| Compound | Space group | Case | Method | Remark | Result | experimental value |
|---|---|---|---|---|---|---|
| antiperovskite Sc₃AlC | Pm-3m | - | the RPA on the bulk modulus (on r2SCAN's orbitals) | - | B0 (RPA) 106 GPa | - |
| Ti₃V₂Ge₃ | P6₃/mcm | - | r2SCAN with spin-orbit coupling in second variation | - | orbital magnetic moment of the most magnetic atom (r2SCAN) -0.016 μB | - |
| MgZnNiMnTi₄O₁₂ | P1 | - | spin-polarised G0W0 from HSE06 (with r2SCAN+U's spin-orbit coupling added) | - | energy separation between spin-up and spin-down conduction band minima from one-shot GW on HSE06 with spin-orbit interaction 0.00 eV; SOC-corrected G₀W₀ bandgap (HSE06 starting point) 4.12 eV; E(lowest empty d) − E_CBM (G₀W₀/HSE06 + SOC) 0.00 eV | - |
| AlSbO₄ | Cmmm | - | r2SCAN | - | B0 226 GPa | - |
| TiN | - | - | r2SCAN | - | elastic shear modulus 202.3 GPa; E 495 GPa | shear modulus 173 GPa (Brillouin scattering), Young's modulus 440 GPa |
| Y2TiWO8 | I-4 | - | G0W0 with the Bethe-Salpeter equation (from r2SCAN) | estimated for the indirect exciton, with the direct one at 4.29 eV | calculated G0W0+BSE optical gap 4.16 eV | - |
| Sn₃Te₄ | R-3m | - | rev-vdW-DF2 | - | volume per atom 32 Å3/atom | - |
| Fe₆Ga | R-3m | - | r2SCAN+DMFT at 600 K with a fixed double counting | - | share of the density of states projected onto magnetic ions at the poorer gap edge in dynamical mean-field theory (0 if there is no gap or a wide band sets it) 0.00 %; site-averaged persistent magnetic moment μ_Fe in DMFT 1.67 μB | - |
| La₂Pd₂Sn | C2/c | - | r2SCAN | - | volume per atom 24 Å3/atom | - |
| Zr3TiO8 | I-42m | (105) surface | r2SCAN | - | surface energy γ 1.4 J/m2 | - |
| Ta₃O₈ | Pmma | - | r2SCANh | - | magnetic moment 0.1 μ_B/atom | - |
| Sc6Ni2Si | Immm | species: H2, start: crystal | PBEsol | - | first-step gravimetric H₂ capacity 0.16 % | - |
| ZrTa2C3 | P-3m1 | - | revTPSS | - | volume per atom 12 Å3/atom | - |
| Li₃OBr | P6₃/mmc | - | r2SCAN | - | calculated density 2.46 g/cm^3; energy relative to the most stable decomposition products 135 meV per atom; cohesive energy Ec 3.53 eV atom⁻¹ | - |
| CdI2-type MgI₂ | - | (01-12) facet | r2SCAN+rVV10 | - | surface energy γ 0.2 J/m2 | - |
| La₅AsS₄ | Immm | - | r2SCAN | - | volume per atom 26 Å3/atom | - |
| ZrSnO₄ | Cmmm | - | HSE06 | - | calculated lowest direct bandgap 3.96 eV; calculated density 6.10 g/cm^3; energy relative to the most stable decomposition products 35 meV per atom | - |
| beta′-MoO₃ | P2₁/c | - | r2SCAN+U | - | B0 35 GPa | - |
| Ti₅In₂Sb | Fmmm | - | r2SCAN+rVV10 | - | volume per atom 19 Å3/atom | - |
| MgInAlTe₄ | I-4 | - | r2SCAN | - | volume per atom 34 Å3/atom | - |
| stannite Ag2CdGeSe4 | I-42m | - | r2SCAN | - | calculated density 5.62 g/cm^3; energy relative to the most stable decomposition products 10 meV per atom | - |
| Ba₃InAs₃ | Pnma | - | HSE06 | - | calculated band gap 1.1 eV | - |
| MgAl₁₀O₁₆ | R3m | gap: HSE06, wavelength: 193, thickness: 500 | r2SCAN with independent particles and HSE06's gap | - | polarization anisotropy of the absorption onset 0.15 eV; absorption coefficient at 193 nm 0.00 per μm; maximum theoretical power conversion efficiency (PCE) of a solar absorber layer 500 nm thick 0.0 %; high-frequency dielectric constant ε∞ in the independent-particle approximation 2.82; Abbe number (νd) 81.8 | - |
| HfTi3C4 | Pm-3m | - | r2SCAN | - | elastic shear modulus 190 GPa; E 455 GPa | - |
| Rb₂CoF₄ | I4/mmm | - | r2SCAN | - | calculated lowest direct bandgap 1.83 eV | - |
| VH2 | I4/mmm | - | r2SCAN | - | magnetic moment 0.0 μ_B/atom | - |
| Zr₂Ni₂In | P4/mbm | - | r2SCAN | - | heat of formation -0.5 eV atom⁻¹ | - |
| chalcopyrite MgSiAs2 | I-42d | - | diffusion Monte Carlo on cohesion (with LDA's fixed nodes) | - | DMC cohesive energy 3.42 eV atom⁻¹ | - |
| GdNi3 | R-3m | - | r2SCAN | - | volume per atom 14 Å3/atom | volume 14.70 Å³/atom (diffraction) |
| K₃Fe₂Se₄ | Pnma | - | r2SCAN+rVV10 | - | calculated density 3.67 g/cm^3; energy relative to the most stable decomposition products -32 meV per atom; cohesive energy Ec 3.62 eV atom⁻¹ | - |
| Co2MnSn | Fm-3m | u: 3.0, double counting: fixed, bands: r2scan, kelvin: 600 | r2SCAN+DMFT at 600 K with U = 3 eV and a fixed double counting, paramagnetic | - | PM-state E_gap (DMFT) 0.0 eV; largest long-lived local moment along one axis in paramagnetic DMFT 3.40 μB; highest DMFT-calculated instantaneous local moment along the quantization axis 3.60 μB | - |
| Ti₃ON₃ | I-43m | (310) facet | r2SCAN | - | surface energy γ 1.4 J/m2 | - |